C5H9DyN2O8 (C2221): calculated and measured properties

Volume: calculated: r²SCAN+rVV10 10.17 Å³/atom | expt.: 10.46 Å³/atom (296 K, diffraction)